First-principles data

Ti3AlN (space group Pm-3m), +1.5% biaxial strain in the (111) plane by SCAN+rVV10 -> volume per atom 14 Å3/atom
Y2S3 (space group Fddd), -2% biaxial strain in the (001) plane by DFT (PBEsol) -> volume per atom 24 Å3/atom; vs measured: unstrained Y2S3 (P21/m): volume 23.57 Å³/atom (293 K, diffraction)
Mn$_2$Fe$_5$Pt (space group Imm2) by DFT (r2SCAN) (remark: not the ground state; doubtful) -> volume per atom 13 Å3/atom
Zr$_6$SiP$_2$ (space group P$\bar{6}$2m) by hybrid DFT (HSE06) -> volume per atom 19 Å3/atom
Hf$_4$Ru$_3$Zn (space group P4/mmm), under 2 GPa by DFT (PBEsol) -> volume per atom 17 Å3/atom
MgHg2Te3 (space group Cc) by B3LYP -> volume per atom 37 Å3/atom
Pb$_3$ZnSnS$_5$ (space group R3m) by hybrid DFT (HSE06) -> volume per atom 25 Å3/atom
Zr$_2$Sn$_3$S$_2$Se$_8$ (space group P3m1) by rev-vdW-DF2 -> volume per atom 25 Å3/atom
Fr$_3$CuAg$_2$Sb$_2$ (space group C2/m) by hybrid DFT (HSE06) -> volume per atom 39 Å3/atom
Ce$_2$CuRuSi$_2$ (space group P$\bar{4}$m2), (001)-plane biaxial strain: +0.75% by SevenNet-l3i5 (machine-learned potential) -> volume per atom 19 Å3/atom
Sc6RuSe2 (space group P-62m) by DFT (r2SCAN) -> volume per atom 20 Å3/atom
C$_{12}$H$_{16}$NiO$_2$Te$_8$ (space group P$\bar{1}$) by HSE06+D3(BJ) -> volume per atom 14 Å3/atom
Ni$_3$AgSn$_2$Sb (space group Cm), under 16 GPa by WC -> volume per atom 15 Å3/atom
TaNiB (space group Cmcm), under 8 GPa by DFT (PBEsol) -> volume per atom 11 Å3/atom
ScOI (space group C2/m), (100)-plane biaxial strain: -1% by PET-MAD-S 1.6+D3(BJ) (machine-learned potential) -> volume per atom 22 Å3/atom
Sr3Cu2Fe2O5S2 (space group I4/mmm), +1% biaxial strain in the (001) plane by DFT (r2SCAN) -> volume per atom 15 Å3/atom
OsN$_3$O$_3$Br (space group P6$_3$mc) by r2SCAN+D3(BJ) -> volume per atom 19 Å3/atom
HfVS$_4$ (space group P$\bar{3}$m1) by r2SCAN+D3(BJ)-ATM -> volume per atom 20 Å3/atom
Al$_3$Ga$_3$Sb$_4$As$_2$ (space group P3m1) by SG4 -> volume per atom 27 Å3/atom
Pt$_2$AgAuGa$_4$ (space group Pm) by r2SCAN+SOC -> volume per atom 17 Å3/atom
C$_6$H$_8$N$_{10}$O$_{10}$ (space group P$\bar{1}$), under 6 GPa by HSE06+D3 -> volume per atom 8 Å3/atom; vs measured: C6H8N10O10 (P-1) at ambient pressure: volume 10.11 Å³/atom (173 K, diffraction)
TlBiF6 (space group R-3) by SevenNet-l3i5 (machine-learned potential) -> volume per atom 19 Å3/atom
Ca3SnO5 (space group I4/mcm) by DFT (LDA) -> volume per atom 13 Å3/atom
10H-ZnS by DFT (PBEsol) -> volume per atom 19 Å3/atom; vs measured: volume 19.76 Å³/atom (10-layer polytype, diffraction)
MgZnGeSiAs$_4$ (space group I$\bar{4}$) by hybrid DFT (HSE06) -> volume per atom 23 Å3/atom
CsYHgSe$_3$ (space group Cmcm), -0.75% uniaxial strain parallel to [010] by PET-OMAD-S+D3(BJ) (machine-learned potential) -> volume per atom 28 Å3/atom; vs measured: unstrained CsYHgSe3 (Cmcm): volume 30.65 Å³/atom (153 K, diffraction)
PPbF$_7$ (space group P$\bar{1}$) by r2SCAN+rVV10 -> volume per atom 12 Å3/atom
LaFe$_4$Al$_8$ (space group I4/mmm), (001)-plane biaxial strain: -1.5% by DFT (PBEsol) -> volume per atom 14 Å3/atom
TaNiGa (space group Cmcm), (010)-plane biaxial strain: -1% by DFT (r2SCAN) -> volume per atom 14 Å3/atom
VNi$_2$Si$_3$ (space group I$\bar{4}$2d) by DFT (r2SCAN) -> volume per atom 13 Å3/atom
wurtzite CdS (space group P63mc) by PET-OMAD-S (machine-learned potential) -> volume per atom 25 Å3/atom; vs measured: volume 25.12 Å³/atom (diffraction)
Sb2GaP2As (space group Imm2) by WC -> volume per atom 26 Å3/atom